First-principles data

1. ordered GaP$_{0.2}$As$_{0.8}$ (11-20) (space group R3m), 4.0 Å film: PBE γ$_{surf}$ 0.45 J/m²
2. zinc-blende aluminium arsenide (space group F-43m), Sn substituting for As, 1 in 16: revPBE (remark: doubtful: it includes the strain energy of another functional's geometry) substitution energy E$_{sub}$ 2.40 eV
3. zirconium triselenide (space group P2$_1$/m), isolated sheet, 1 layer: LDA electron affinity (EA) 5.32 eV
4. BeO$_4$Te (space group I-4): HSE06 computed max. energy gap near E$_F$ 4.643 eV, computed occupied-unoccupied gap 4.643 eV
5. Cd$_2$HgZnS$_4$ (cadmium mercury zinc sulfide) (space group Amm2): Stillinger-Weber (force field) K$_0$ 66 GPa
6. α-cristobalite silicon(IV) oxide (100), 7.5 Å film: PBEsol γ$_{surf}$ 0.50 J/m² [experimental value: SiO2 (phase not stated): mean surface energy 0.287 J/m²]
7. 1T-hafnium(IV) selenide (space group P-3m1), isolated sheet, 2 layers: LDA ionization potential (IP) 5.69 eV
8. S$_2$SeSn$_2$Te (space group Cm), isolated sheet, 2 layers: PBE+D3(BJ) computed bandgap energy 0.00 eV
9. Ge$_2$O$_6$Ti (001) (space group C2), 5.9 Å film: PBE electron affinity (EA) 5.00 eV
10. diamond cubic elemental silicon (111), 9.4 Å film, hydrogen-capped: rSCAN ionization potential (IP) 5.00 eV
11. CaO$_6$SrTiZr (space group I-4): PBE volume per atom 12.8 Å^3/atom
12. iron thiophosphate (space group C2/m): rev-vdW-DF2 E$_f$ -0.34 eV atom⁻¹
13. ordered GaSb$_{0.75}$As$_{0.25}$ (space group P-43m): PET-OMAD-S (machine-learned potential) VRH shear modulus G 29.63 GPa, VRH Young's modulus 74.71 GPa, enthalpy of mixing ΔH$_{mix}$ from the F-43m end members GaSb and GaAs 15.21 meV atom⁻¹
14. HfSiC2 (space group R3m), (11-20) surface, 9.9 Å film: PBE ionization potential (IP) 3.71 eV
15. CsKNa$_8$Ba$_2$ intermetallic (space group P3m1): PET-MAD-S 1.6 (machine-learned potential) K$_0$ 7 GPa
16. AlIn2Ga3Sb6 (space group P31m): PBEsol E$_f$ -0.08 eV atom⁻¹
17. Na$_2$ZnHgH$_6$ (sodium zinc mercury hydride) (space group Fm-3m): PBEsol K$_0$ 52 GPa
18. HfSSe$_7$Zr$_3$ (space group C2): GFN1-xTB (tight binding) K$_0$ 40 GPa
19. AsNb$_3$P$_5$Ta$_3$ (space group Cm): PET-OMat-S (machine-learned potential) E$_f$ -0.89 eV atom⁻¹
20. AgAu4CuSn6 (space group R3): PET-OMAD-S (machine-learned potential) (remark: doubtful: the cell and its end members may not have kept one structure) enthalpy of mixing ΔH$_{mix}$ from the R-3 end members Au$_5$CuSn$_6$ and Ag$_5$CuSn$_6$ -0.708 meV atom⁻¹
21. β-antimony dioxide: HSE06 computed minimum vertical band gap 3.434 eV [experimental value: SbO2 (Pna21): band gap 3.26 eV (powder, UV-vis absorption at room temperature)]
22. Ti$_2$GaSi (titanium gallium silicide), thin film exposing the (010) face, about 10 Å thick (on the ordered crystal's own axes), with Ge for the outermost Ga: LDA magnetic moment per atom 0.13 μB/atom
23. cristobalite-type boron orthophosphate, Zn substituting for B, 12.5% Zn: revPBE computed max. energy gap near E$_F$ 6.882 eV, computed occupied-unoccupied gap 0.213 eV
24. ordered Sn$_{0.25}$Ge$_{0.75}$ (space group Pmn2$_1$), neutral missing Ge atom (site 5 of 6), 32-atom cell, Sn-rich: PET-OMAD-S (machine-learned potential) E$_f$ 1.57 eV
25. ordered In$_{0.8}$Ga$_{0.2}$As (space group R3m), P substituting for As (site 3 of 5), 1 in 20: PET-OMat-S (machine-learned potential) substitution energy E$_{sub}$ 0.13 eV
26. ordered SnS$_{1.5}$Se$_{0.5}$ (space group C2/m): r2SCAN+D3(BJ) a 24.89 angstrom, b-axis length 3.703 angstrom, cell length c 6.404 angstrom, density ρ 4.797 g/cm^3, avg. NN distance r$_{NN}$ 2.592 angstrom, ∠(a, c) of the conventional cell 104.6 deg
27. C$_2$SiTi (space group P6$_3$mc): PBEsol volume per atom 11.6 Å^3/atom
28. 2H-SiC (space group P63mc), (10-10) surface, 8.0 Å film, hydrogen-capped: PBE electron affinity (EA) 1.99 eV
29. FeSeTe (100) (space group Pmn2$_1$), 3.7 Å film: PBE (remark: doubtful) work function φ 4.68 eV
30. ordered Rb$_{0.75}$Na$_{0.25}$O$_3$ (space group I-42m): PBE (remark: doubtful) near-Fermi-level density of states (DOS, window half-width ≈ 0.4 eV) 0.635 states/eV per atom
31. ordered In$_{0.5}$Ga$_{0.5}$As (space group P3m1): PBEsol a 4.140 angstrom, cell length c 6.845 angstrom
32. δ-hafnium(III) nitride: PBE near-Fermi-level density of states (DOS, window half-width ≈ 0.4 eV) 0.303 states/eV per atom